| formula | symmetry | case | functional | remark | result | expt. |
|---|---|---|---|---|---|---|
| LuScB2O6 | R-3 | uniaxial [0001] strain of +1% | r2SCAN | - | strain energy per atom 0.466 meV atom⁻¹; uniaxial stress (+ tensile, − compressive) 1.407 GPa | - |
| PbO2 | Pnnm | at 4.5 GPa | HISS | - | mean atomic volume 13 Å3/atom | PbO2 (P42/mnm) at ambient pressure: volume = 13.88 Å³/atom (diffraction) |
| RbAlPH | P6_3mc | biaxially strained by -3% in the (0001) plane | r2SCAN | - | min. optical phonon freq. at Γ (imag. as negative) 63.78 cm⁻¹ | - |
| InGa2Al3As6 | P3m1 | biaxially strained by +3% in the (0001) plane | HSE06 | - | min. optical phonon freq. at Γ (imag. as negative) 36.81 cm⁻¹ | - |
| K2PbGeBr6 | R3 | - | r2SCAN | - | mean atomic volume 36 Å3/atom | - |
| CaTiTeO6 | P312 | - | PBEsol | - | Debye temperature from elastic wave velocities 474.2 K | - |
| LaZnPO | R-3m | -4.5% strain along [11-20], no Poisson relaxation | r2SCAN | without LO-TO splitting | highest phonon wavenumber at q = 0 (without LO–TO splitting) 418 cm⁻¹ | - |
| La4NAsSb2 | P2/m | - | HISS+SOC | - | mean atomic volume 29 Å3/atom | - |
| Ca6HfSe5S3 | Fmm2 | - | r2SCAN | - | electron effective mass 0.57 m0 | - |
| TiCrRu6 | P4/mmm | - | PBEsol+SOC | - | DOS near EF (about ±0.4 eV) 1.117 states/eV per atom | - |
| SnSiGe2 | Pmm2 | -2.4% uniaxial strain along [100] | GFN1-xTB (tight binding) | - | mean atomic volume 25 Å3/atom | - |
| Hg7Se5Te2 | R-3m | - | r2SCAN+rVV10 | - | formation energy -0.1 eV per atom | - |
| MgAu2SiTe4 | I-42m | - | optB88-vdW | without LO-TO splitting | highest phonon wavenumber at q = 0 (without LO–TO splitting) 324 cm⁻¹ | - |
| LaSeF | P63mc | - | r2SCAN | without LO-TO splitting | highest phonon wavenumber at q = 0 (without LO–TO splitting) 252 cm⁻¹ | - |
| Cd4Pd2GaAl | P-6m2 | - | r2SCAN | - | mean atomic volume 18 Å3/atom | - |
| VGeP | P4/nmm | on the lattice of TaGeP | HISS | - | DOS near EF (about ±0.2 eV) 0.164 states/eV per atom | - |
| LaCo2In2B | P4/mmm | - | SOGGA | - | DOS near EF (about ±0.2 eV) 0.587 states/eV per atom; DOS spin polarization near EF 21.96 %; largest on-site spin moment 0.665 Bohr magnetons | - |
| Cr2MoFe | R-3m | - | AM05 | - | DOS near EF (about ±0.4 eV) 1.233 states/eV per atom; largest on-site spin moment 1.836 Bohr magnetons | - |
| Cs2FeCdC6N6 | Fm-3m | at 4 GPa | PBEsol | - | mean atomic volume 18 Å3/atom | - |
| Ge5S3Se2 | R-3m | - | PET-MAD-S 1.6 (machine-learned potential) | - | elastic stiffness c44 54.95 GPa; Poisson's ratio νH in the Hill approximation 0.241; longitudinal sound speed in the polycrystalline material 4.617 km/s; transverse sound velocity vt of the polycrystalline aggregate 2.697 km/s; Debye temperature from elastic wave velocities 323.4 K | - |
| Ag2CdSnSTe3 | Cm | uniaxial [010] strain of -1% | evGW0@r2SCAN | - | computed energy band gap 0.5 eV | - |
| Rb2NaP | P63/mmc | - | GW (G0W0@PBE) | - | computed energy band gap 0.8 eV | - |
| rock-salt sodium bromide | Fm-3m | - | PBEsol | - | computed direct band gap 4.075 eV | band gap = 7.5 eV (rock-salt, approximate) |
| TiPd2Zn | I4/mmm | - | r2SCAN | doubtful | 300 K lattice-scattering resistivity in the basal plane 35.24 μΩ cm; ρc (phonon-limited, 300 K) 35.83 μΩ cm; λep 0.098; electron mean free path (EMFP) at 300 K 23.71 nm | - |
| MgBeZn2Se4 | R3m | on the lattice of MgBeZn2S4 | PBEsol | - | computed energy band gap 2.0 eV | - |
| orthorhombic cesium lead bromide | Pnma | uniaxial [010] strain of +1.6% | LDA | - | computed energy band gap 2.6 eV | - |
| LaMo2Ga2C | P4/mmm | - | HSE06 | - | formation energy -0.4 eV per atom | - |
| BeCu2GeSe3S | Cm | - | r2SCAN+rVV10 | - | mean atomic volume 19 Å3/atom | - |
| LiBaScAs2 | I-4m2 | - | PBEsol | - | formation energy -1.1 eV per atom | - |
| LaCu2BiO2S2 | P4mm | - | LDA | - | electron effective mass 0.30 m0 | - |
| Sn2Ge7Si3 | P3m1 | - | r2SCAN | - | mean atomic volume 24 Å3/atom | - |
| CsRbHOCl | P1 | (001) plane strained biaxially by +1.5%, remaining dimensions unchanged | evGW0@r2SCAN | - | computed energy band gap 6.0 eV | - |